DFT results

Sc4Au4Sn3Ge (P-43m, No. 215) by PET-OMat-S (machine-learned potential) → average volume per atom 22.5 Å³/atom
CuAg2SnTe4 (I-42m, No. 121) by DFT-PBEsol → average volume per atom 29.9 Å³/atom
Ba3HfTi2O9 (P-3m1, No. 164) by SevenNet-0 (machine-learned potential) → average volume per atom 13.7 Å³/atom
MoNi (P2_1/m, No. 11) by PET-OMat-S (machine-learned potential) → average volume per atom 13.1 Å³/atom
rock-salt ScSe, -0.75% biaxial strain in the (110) plane by r2SCAN-L → average volume per atom 20.2 Å³/atom [experiment: unstrained ScSe (Fm-3m): volume = 20.09 Å³/atom (diffraction)]
K3OI (Pm-3m) by revTPSS → average volume per atom 30.7 Å³/atom [experiment: volume = 29.49 Å³/atom (diffraction)]
RbBeAs (P-6m2, No. 187) by PET-OMAD-S (machine-learned potential) → average volume per atom 23.7 Å³/atom
Li3Sc3Ag3Al2Ga (Imm2, No. 44), -0.5% biaxial strain in the (001) plane by DFT (r2SCAN) → average volume per atom 16.6 Å³/atom
CdZnGe2Sb4 (I-4) by DFT-PBEsol → average volume per atom 29.5 Å³/atom
Cd2HgSe3 (Cc, No. 9), +1.5% biaxial strain in the (001) plane by Stillinger-Weber (force field) → average volume per atom 28.4 Å³/atom
CaMgSe2 (R3m, No. 160) by DFT (LDA) → average volume per atom 22.2 Å³/atom
MgCd3S3Se (P3m1, No. 156), at 2 GPa by DFT (LDA) → average volume per atom 23.4 Å³/atom
Pd7Ag (Fm-3m, No. 225) by DFT-PBEsol → average volume per atom 14.8 Å³/atom
NaRhS2 (R-3m, No. 166) by DFT-PBEsol → average volume per atom 17.3 Å³/atom
Ti2PdAl3 (R-3m) by HSE12s → average volume per atom 15.7 Å³/atom
ScGaCO (R-3m, No. 166) by SevenNet-l3i5+D3(BJ) (machine-learned potential) → average volume per atom 11.9 Å³/atom
AgTeO (P1) by r2SCAN-L → average volume per atom 20.5 Å³/atom
AgAl2O3I (Cm, No. 8) by OFR2 → average volume per atom 15.7 Å³/atom
ScAl2N3 (I-4m2, No. 119), -2.25% uniaxial strain along [100] by DFT-PBEsol → average volume per atom 11.5 Å³/atom
ordered Zr0.5Ti0.5Au4 (P4/m, No. 83) by DFT (r2SCAN) → average volume per atom 17.5 Å³/atom
HfTi2Al4 (I4/mmm, No. 139) by r2SCAN+rVV10 → average volume per atom 16.8 Å³/atom
TaCuAl (Imma, No. 74) by MACE-MPA-0 (machine-learned potential) → average volume per atom 14.4 Å³/atom
LaInSiSn (Pmmm) by DFT (LDA) → average volume per atom 23.4 Å³/atom
BiSb3S4Se2 (Cm, No. 8) by PET-OMat-S+D3(BJ) (machine-learned potential) → average volume per atom 25.3 Å³/atom